{"formula": "FeB-type hafnium monosilicide", "case": "+1% biaxial strain in the (100) plane", "measured": "unstrained HfSi (Pnma): volume = 16.97 Å³/atom (diffraction)", "xc": "HSE12s", "volume [Å3/atom]": 17}
{"formula": "CoSb2-type iridium pernitride", "case": "+1.2% biaxial strain in the (010) plane", "xc": "DFT (PBEsol)", "remark": "without LO-TO splitting", "highest phonon wavenumber at q = 0 (without LO–TO splitting) [cm⁻¹]": 845}
{"formula": "triclinic Al2MgSeS2Te", "sg": "P1", "xc": "DFT-LDA", "remark": "doubtful: it includes the strain energy of another functional's geometry", "formation enthalpy [eV per atom]": -1.0}
{"formula": "orthorhombic ordered Hf0.5Zr0.5Ni", "sg": "Amm2", "xc": "SevenNet-l3i5 (machine-learned potential)", "modulus of rigidity (Hill average) [GPa]": 20.59, "Young's modulus (Voigt–Reuss–Hill average) [GPa]": 58.63, "ν_VRH": 0.423, "aggregate compressional wave velocity V_P [km s⁻¹]": 3.995, "v_t (polycrystal) [km s⁻¹]": 1.455, "θ_D from elastic constants [K]": 193.1}
{"formula": "Ti2Nb4C3", "sg": "P-3m1", "xc": "DFT (PBEsol)", "volume [Å3/atom]": 13}
{"formula": "cubic AlYLaAg", "sg": "F-43m", "xc": "LAK", "volume [Å3/atom]": 28}
{"formula": "tetragonal ordered MgHf0.5Zr1.5In3", "sg": "I4mm", "case": "at 1.5 GPa", "xc": "AM05", "theoretical E_gap [eV]": 0.0}
{"formula": "orthorhombic Fe6Mo2CrSi3", "sg": "Immm", "xc": "DFT (PBEsol)", "volume [Å3/atom]": 11}
{"formula": "tetragonal Al4Ga3P7", "sg": "I-4m2", "xc": "r2SCAN meta-GGA", "volume [Å3/atom]": 20}
{"formula": "Al3Ga2Sb2As3", "sg": "Cm", "case": "+1% biaxial strain in the (001) plane", "xc": "HISS", "theoretical E_gap [eV]": 1.7}
{"formula": "trigonal Cd4Hg2S3Se3", "sg": "P3m1", "xc": "SevenNet-0 (machine-learned potential)", "formation enthalpy [eV per atom]": -0.5}
{"formula": "trigonal Pb2Cu2ScCa", "sg": "P-3m1", "case": "+1.5% biaxial strain in the (0001) plane", "xc": "vdW-DF3-opt2", "remark": "doubtful", "strain energy E_s [meV/atom]": 2.409}